Calculated properties

compound & symmetry & system & method & remark & volume [Å³ per atom] & expt. \\
\hline
Al₄Cu₂Ag & #166 & 8 GPa & EAM (force field) & - & 14 & - \\
CoRh₄Mo₃ & #35 & - & r2SCAN+rVV10 & - & 14 & - \\
ZrSiO₄ (zirconium silicate) & #141 & - & HSE06 & - & 11 & volume 10.93 Å³/atom (diffraction) \\
MnPt2Ni3 & Pmmm & at 4 GPa & PET-OMat-S (machine-learned potential) & - & 12 & - \\
LaCd₅Sr₄ & #123 & - & MACE-MPA-0 (machine-learned potential) & - & 33 & - \\
SnGa₃Zn₄Sr₂ & #115 & 2 GPa & r2SCAN & - & 20 & - \\
YO₂ & #12 & - & r2SCAN & - & 13 & YO2 (P21/c): volume 17.16 Å³/atom (diffraction) \\
W2CoPt2Si4 & P3m1 & - & HSE06 & - & 16 & - \\
Ni₇RuGe₄ & #164 & - & r2SCAN+rVV10 & - & 12 & - \\
Rb3TaS4 & I-43m & - & AM05 & - & 33 & - \\
Rh₂TiTa & #123 & - & TM & - & 15 & - \\
TaCo4Al5 & P4/mmm & - & HISS & - & 12 & - \\
PdMnFe₂ & #225 & 10 GPa & PBEsol & doubtful & 12 & - \\
Ti₃Al (trititanium aluminide) & #223 & - & LDA & - & 16 & Ti3Al (P63/mmc): volume 16.72 Å³/atom (300 K, diffraction) \\
Fe₂Mn₄GeSi & #115 & (001) biaxial strain, ε = -1.2% & PBEsol & doubtful & 11 & - \\
SrNbS3 & Pm-3m & - & PET-MAD-S 1.6 (machine-learned potential) & - & 23 & - \\
GaInAg₄ & #63 & (100) biaxial strain, ε = -0.5% & r2SCAN & - & 18 & - \\
ZnBH₅ & #15 & - & PBEsol & - & 8 & - \\
HfCdF₆ & #148 & - & MACE-MPA-0 (machine-learned potential) & - & 17 & - \\
NbF₅ (niobium pentafluoride) & #85 & - & HSE06+D3 & - & 14 & NbF5 (C2/m): volume 14.72 Å³/atom (diffraction) \\
SnNb & #139 & - & PBEsol & - & 22 & - \\
LiSeAsTe & #8 & - & optPBE-vdW & - & 25 & - \\
Mg2ScPd9 & R-3m & at 4 GPa & PET-OMat-S (machine-learned potential) & - & 17 & - \\
Zr3Ti3CoSeS & P-6 & - & LDA & - & 16 & - \\